Simulation summary

InAg5Cr4 [P4/mmm, No. 123] | PBE | a 3.377 Å | c lattice constant 15.60 Å
wurtzite ZnO [P63mc] | PBE | a 3.287 Å | c lattice constant 5.306 Å | ρ_calc 5.445 g/cm3 | average nearest-neighbor distance 2.003 Å | min. Zn–1NN distance 2.003 Å | longest Zn–neighbour distance in the first coordination sphere 2.011 Å [expt.: a = 3.25, c = 5.204 Å (bulk), density 5.61 g/cm³ (zincite)]
SnRuSr2O6 [I4/m, No. 87], +0.8% uniaxial strain along [001] | PBE | a 5.660 Å | c lattice constant 8.261 Å | ρ_calc 6.161 g/cm3 | average nearest-neighbor distance 2.136 Å | min. Ru–1NN distance 2.001 Å | longest Ru–neighbour distance in the first coordination sphere 2.033 Å
SnSi3 [P-4m2] | PBE | a 4.061 Å | c lattice constant 5.790 Å | ρ_calc 3.530 g/cm3 | average nearest-neighbor distance 2.454 Å | min. Sn–1NN distance 2.581 Å | longest Sn–neighbour distance in the first coordination sphere 2.581 Å
dhcp Ag | PBEsol | a 2.872 Å | c lattice constant 9.333 Å | ρ_calc 10.75 g/cm3 | average nearest-neighbor distance 2.862 Å [expt.: a = 2.886, c = 10 Å (diffraction); Ag (Fm-3m): density 10.5 g/cm³ (pure)]
TlS2VO8 [P-1, No. 2] | PBE+U | a 4.981 Å | unit cell dimension b 4.988 Å | c lattice constant 8.399 Å
AlY2Sc2N5 [R3m, No. 160] | PBEsol | a 3.232 Å | c lattice constant 39.28 Å | ρ_calc 5.114 g/cm3 | average nearest-neighbor distance 2.252 Å | min. N–1NN distance 2.166 Å | longest N–neighbour distance in the first coordination sphere 2.363 Å
Te [Pm-3m, No. 221], at 1.5 GPa | PBEsol | a 3.126 Å | ρ_calc 6.936 g/cm3 | average nearest-neighbor distance 3.126 Å | min. Te–1NN distance 3.126 Å | longest Te–neighbour distance in the first coordination sphere 3.126 Å | ΔV/V_0 -2.372 % [expt.: Te (hexagonal-rhombohedral, metallic, P3121) at ambient pressure: density 6.24 g/cm³]